Simulation summary

We ran PBEsol+SOC on NdPd2Sn2 [#139] (under uniaxial strain of -1% in the [100] direction) and found that its magnetic moment is 0.71 μB/atom. In experiments on Ni (Fm-3m), the saturation moment per atom is 0.606 μB (at absolute zero). When nickel (Ni) [#166] is calculated with vdW-DF-cx, the magnetic moment is 0.63 μB/atom. When TaIrCo4 [#216] ((001) in-plane biaxial strain of -0.75%) is calculated with PBEsol, the magnetic moment is 0.84 μB/atom. When Fe3N2 [#139] is calculated with PBEsol+SOC, the magnetic moment is 1.12 μB/atom. When MoIr3Co2 [P-6m2] is calculated with LAK, the magnetic moment is 0.78 μB/atom. When MnCo5Ga4 [#123] is calculated with HSEsol, the magnetic moment is 0.84 μB/atom. When BaCrV2O8 [#164] is calculated with BLYP, the magnetic moment is 0.17 μB/atom. We ran r2SCAN on FeMn3Pd3 [#8] (remark: not the ground state) and found that its magnetic moment is 2.25 μB/atom. When Mn3NbFe2 [#123] is calculated with r2SCAN+rVV10, the magnetic moment is 2.27 μB/atom. As measured, FePd3 (Pm-3m) has a saturation moment per atom of 1.147 μB (experimental moment per unit cell). We ran HISS on FePd3 [#123] and found that its magnetic moment is 0.06 μB/atom. When Co3Cu3Bi2 [Amm2] is calculated with WC, the magnetic moment is 0.53 μB/atom. When PrAg2In [#225] is calculated with PBEsol (remark: not the ground state), the magnetic moment is 0.54 μB/atom.